Computed values

| compound | space group | case | method | remark | result | measured |
|---|---|---|---|---|---|---|
| Mn3Ge | Pm-3m | on the lattice of Ni3Ge | MS2 | - | mean density of states in a window of roughly ±0.2 eV centred on EF 0.930 states/eV per atom; avg. Fermi velocity vF 2.375 10⁵ m/s; spin polarization near the Fermi level 58.06 %; highest spin magnetic moment among all atomic sites 1.676 μB | unstrained Mn3Ge (hexagonal, P63/mmc): ordered moment = 2 μB (for Mn, neutron diffraction) |
| niobium dioxyfluoride | P4/mmm, no. 123 | - | PBEsol | - | V/N 15.0 A^3/atom | - |
| CuPb2TeO6 | I4/m, no. 87 | +2% biaxial strain in the (001) plane | r2SCAN | - | harmonic mean of the directional hole effective masses 1.327 mₑ; highest spin magnetic moment among all atomic sites 0.693 μB; strain energy 5.948 meV atom⁻¹; avg. in-plane stress (+ = tension) 3.560 GPa | - |
| BaMnPAs | I4/mmm | at 2 GPa | PBEsol | - | V/N 21.4 A^3/atom | - |
| MoTiSTe3 | P3m1, no. 156 | -1.5% uniaxial strain along [0001] | rev-vdW-DF2 | - | lattice constant a 3.550 Å; c-axis length 13.30 Å; crystal density 6.392 g/cm3; mean nearest-neighbour (NN) spacing 2.645 Å; min. S–1NN distance 2.420 Å; longest S–X distance (X = first-shell neighbor) 2.420 Å | - |
| MoRuP | P-62m, no. 189 | on the lattice of ZrMoP | PBEsol | - | mean nearest-neighbour (NN) spacing 2.506 Å; average Ru-site bond length (11 nearest neighbors) 2.817 Å | - |
| Sn2CuAg5 | Pm, no. 6 | +1% uniaxial strain along [010] | PBEsol | - | mean density of states in a window of roughly ±0.4 eV centred on EF 0.267 states/eV per atom; strain energy 0.560 meV atom⁻¹; uniaxial stress σ (positive in tension) 0.803 GPa | - |
| ThCr2Si2-type Co2LaP2 | - | no spin | PBE | - | V/N 16.1 A^3/atom | - |
| Ba2GaTaO6 | P4/mmm | +2.4% biaxial strain in the (100) plane | PBE | without LO-TO splitting | highest-frequency Γ mode without LO–TO splitting 647 cm^-1 | - |
| CGT | - | ultrathin sheet, +1.2% biaxial strain in its plane | PBEsol | - | electron affinity (EA) 4.69 eV | - |
| Pd3Co5 | Pm, no. 6 | +1% biaxial strain in the (100) plane | PBEsol | - | net magnetic moment μ 1.20 Bohr magnetons per atom | - |
| Sn4RuIn | I4/mcm, no. 140 | - | SevenNet-l3i5 (machine-learned potential) | - | V/N 23.8 A^3/atom | - |
| NbTaAg2O6 | P4/m, no. 83 | - | PBE | - | harmonic mean of the directional hole effective masses 0.815 mₑ; modulus of rigidity (Hill average) 83.38 GPa; aggregate Young's modulus Y (VRH) 214.3 GPa; C11 246.2 GPa; C12 127.4 GPa | - |
| iron palladium | P6_3/mmc, no. 194 | -1% biaxial strain in the (0001) plane | PBE | - | calculated E_gap 0.00 eV | - |
| VAgSi2O6 | C2/c, no. 15 | - | PBE+U | - | highest spin magnetic moment among all atomic sites 1.900 μB | - |
| CuSbOS | R3m, no. 160 | at 2 GPa | PBE | - | V/N 17.2 A^3/atom | - |
| Ti5W2HfC8 | C2/m, no. 12 | - | r2SCAN | - | enthalpy of formation -0.80 eV per atom | - |
| NbLiTeO6 | R3, no. 146 | - | PBE | - | C33 245.4 GPa; C44 116.4 GPa; Poisson's ratio (Hill) 0.169; longitudinal acoustic velocity (polycrystalline average) 6.752 km s⁻¹; speed of sound (shear waves, polycrystal) 4.261 km s⁻¹; elastic-constant Debye temperature TD 614.0 K | - |
| alpha-lithium aluminum oxide | - | - | r2SCAN | without LO-TO splitting | highest-frequency Γ mode without LO–TO splitting 733 cm^-1 | - |
| ZnFeBaAs2 | Pnma, no. 62 | - | PBE | - | highest spin magnetic moment among all atomic sites 2.400 μB | - |
| MnBaOF4 | Fdd2, no. 43 | - | PBE+U | - | enthalpy of formation -3.04 eV per atom | - |
| Ga2SiO5 | Pnma, no. 62 | -3% biaxial strain in the (010) plane, other dimensions held | PBE | - | calculated E_gap 3.63 eV | - |
| Ga2Ni7Ge2 | P-6m2, no. 187 | - | PBE | - | highest spin magnetic moment among all atomic sites 0.000 μB | - |
| PtSnS4 | P2/m, no. 10 | - | PBE | - | average electron effective mass 0.48 mₑ | - |
| orthorhombic TiLa2O5 | - | +0.8% uniaxial strain along [100] | PET-OMat-S+D3(BJ) (machine-learned potential) | - | V/N 15.4 A^3/atom | unstrained TiLa2O5 (Pnma): volume = 15.32 Å³/atom (diffraction) |
| SnPbCsI5 | Fmmm, no. 69 | - | PET-MAD-S 1.6 (machine-learned potential) | - | V/N 42.8 A^3/atom | - |
| CoFeB2 | Pmc2_1, no. 26 | +2.4% uniaxial strain along [001] | PBE | - | longest Co–X distance (X = first-shell neighbor) 2.153 Å; avg. transverse strain εT -0.729 % | - |
| Co4MoTi | P-6m2, no. 187 | +3.6% shear strain between [0001] and [1-100] | PBE | - | calculated E_gap 0.00 eV | - |
| Ge3Si3N8 | Imm2 | +3% biaxial strain in the (001) plane, other dimensions held | PET-MAD-S 1.6 (machine-learned potential) | - | strain energy 29.70 meV atom⁻¹; avg. in-plane stress (+ = tension) 16.33 GPa | - |
| Gd2LaNi9 | R-3m | - | PBE+U | - | lattice constant a 5.029 Å; c-axis length 24.45 Å | - |
| PbGeSSe | R3m, no. 160 | - | MACE-MPA-0 (machine-learned potential) | - | C44 12.67 GPa; Poisson's ratio (Hill) 0.299; longitudinal acoustic velocity (polycrystalline average) 2.754 km s⁻¹; speed of sound (shear waves, polycrystal) 1.476 km s⁻¹; elastic-constant Debye temperature TD 167.0 K | - |
| AlIn3P4 | P-43m | on the lattice of AlIn3As4 | PBE | - | mean nearest-neighbour (NN) spacing 2.568 Å; average P-site bond length (4 nearest neighbors) 2.629 Å | - |